compound	symmetry	case	observed	method	remark	result
Cu2O	Pn-3m	-1.5% biaxial strain in the (111) plane	unstrained Cu2O (cuprite, Pn-3m): highest zone-centre phonon 605 cm⁻¹ (single crystal, infrared reflectance with Kramers-Kronig transformation)	DFT-PBEsol	without LO-TO splitting	highest zone-center phonon 664 cm⁻¹
Be<sub>3</sub>ZnS<sub>2</sub>Se<sub>2</sub>	No. 160	biaxial ε<sub>∥</sub> = -1.5%, (0001) plane	-	DFT-PBEsol	-	energy relative to the unstrained cell 4.272 meV/atom; mean in-plane stress, positive in tension -2.781 GPa
NaLiSrSiO<sub>4</sub>	No. 82	(001) in-plane biaxial strain of -3%, no out-of-plane cell relaxation	-	r2SCAN+D4	-	computed band gap 5.90 eV
SrPdAs	P63/mmc	-	-	DFT-r2SCAN	-	resistivity from phonons at 300 K (in the basal plane) 23.59 μΩ cm; electrons' mean free path at 300 K 5.040 nm
3R β-CuCNS	-	-	highest zone-centre phonon 2173 cm⁻¹ (3-layer polytype, powder, Raman)	DFT-PBEsol	without LO-TO splitting	highest zone-center phonon 2191 cm⁻¹
TaSi2	P4/nmm	-	-	DFT-r2SCAN	-	resistivity times mean free path, ρλ (along c) 26.62 10⁻¹⁶ Ω m²
Na<sub>2</sub>CuNbS<sub>4</sub>	No. 121	-	-	GW (G0W0@HSE06)	-	computed smallest direct gap 2.540 eV
Sc2GaAl2N5	I-4m2	on the lattice of In2GaAl2N5	-	DFT-r2SCAN	-	computed band gap 2.84 eV
Sn<sub>2</sub>GeSiO<sub>8</sub>	No. 65	-	-	DFT-PBEsol	-	static dielectric constant 13.6
Zr<sub>2</sub>As	No. 139	-	-	r2SCAN+rVV10	-	volume 19.5 Å³ per atom
Zr<sub>3</sub>Ag<sub>2</sub>AuAl<sub>3</sub>	No. 189	-	-	DFT-HSE06	-	volume 18.6 Å³ per atom
Sn<sub>5</sub>SSe<sub>2</sub>Te<sub>2</sub>	No. 160	keeping the Pb<sub>5</sub>SSe<sub>2</sub>Te<sub>2</sub> lattice	-	DFT-r2SCAN	-	computed band gap 0.42 eV
TaNbZn	No. 129	-	-	PET-MAD-S 1.6 (machine-learned potential)	-	formation energy 0.06 eV per atom
La<sub>3</sub>SnN	No. 44	-	-	MACE-MPA-0 (machine-learned potential)	-	shear modulus (Hill average) 16.51 GPa; Young's modulus (Hill average) 43.60 GPa; Poisson's ratio (Hill average) 0.320; longitudinal speed of sound in a polycrystal 3.117 km/s; transverse speed of sound in a polycrystal 1.604 km/s; elastic Debye temperature 175.2 K
W<sub>8</sub>NbMo	No. 2	(001) in-plane biaxial strain of -4.5%, no out-of-plane cell relaxation	-	HSE12s+SOC	-	computed band gap 0.00 eV
TiNbCAs	P63mc	-	-	PET-MAD-S 1.6 (machine-learned potential)	-	bulk modulus 174 GPa
Cd<sub>5</sub>OS<sub>4</sub>	No. 119	-	-	DFT-HSE06	-	computed smallest direct gap 1.711 eV
Hf<sub>3</sub>BN<sub>2</sub>	No. 71	biaxial ε<sub>∥</sub> = -2.25%, (001) plane	-	CHGNet 0.3.0 (machine-learned potential)	-	lowest optical phonon at the zone centre (negative if imaginary) 79.98 cm⁻¹
Cd<sub>3</sub>ZnSe<sub>2</sub>Te<sub>2</sub>	No. 38	-	-	DFT-PBEsol	-	transverse speed of sound in a polycrystal 1.692 km/s; elastic Debye temperature 183.2 K
theta-manganese mononitride	No. 139	+1.5% uniaxial strain parallel to [110]	unstrained MnN (theta-MnN, tetragonally distorted NaCl type, I4/mmm): ordered moment 3.3 μB (for Mn, 300 K, neutron powder diffraction)	DFT-r2SCAN	-	density of states within about 0.4 eV of the Fermi level 0.299 states/eV per atom; highest zone-centre vibration of the computed cell 559.8 cm⁻¹; largest spin moment on one atom 3.458 μB; energy relative to the unstrained cell 1.299 meV/atom; uniaxial stress, positive in tension 3.092 GPa
hexagonal perovskite Ba<sub>5</sub>Ta<sub>4</sub>O<sub>15</sub>	-	-1.6% uniaxial strain parallel to [1-100]	unstrained Ba5Ta4O15 (P-3m1): volume 14.29 Å³/atom (298 K, diffraction)	PET-OMat-S (machine-learned potential)	-	volume 14.8 Å³ per atom
YSn<sub>3</sub>As<sub>4</sub>	No. 221	-	-	DFT-PBEsol	-	bulk modulus 75 GPa
ordered Sn<sub>0.25</sub>Ge<sub>0.75</sub>S<sub>2</sub>	No. 1	-	-	DFT-r2SCAN	-	hole mass (harmonic mean over directions) 0.803 m_e; highest zone-centre vibration of the computed cell 415.1 cm⁻¹; energy of mixing from SnS2 and GeS2 in the Pna21 structure -0.771 meV/atom
K<sub>3</sub>BAs<sub>2</sub>	No. 15	-	-	vdW-DF	-	formation energy -0.53 eV per atom
TlInS	P3m1	-	-	PET-MAD-S 1.6 (machine-learned potential)	-	volume 27.6 Å³ per atom
Pt<sub>5</sub>Ag<sub>3</sub>	No. 166	-	-	DFT-PBEsol	-	phonon-limited resistivity at 300 K 7.1 μΩ cm
Cu<sub>2</sub>SiSe<sub>3</sub>	No. 36	-	-	DFT-HSE06	-	computed band gap 1.74 eV
BaPdNiAl	No. 160	-	-	DFT-PBEsol	-	phonon-limited resistivity at 300 K 23.7 μΩ cm
RbScTe<sub>2</sub>	No. 194	-	-	MS2	-	volume 34.1 Å³ per atom
ordered MgS<sub>0.2</sub>Se<sub>0.8</sub>	No. 160	-	-	DFT-PBEsol	-	bulk modulus 49 GPa
ZnAg<sub>6</sub>Al	No. 187	-	-	MS0	doubtful: it includes the strain energy of another functional's geometry	formation energy -0.09 eV per atom
Sr2Ag2Al	Immm	-	-	HSE12s	-	lowest optical phonon at the zone centre (negative if imaginary) 74.74 cm⁻¹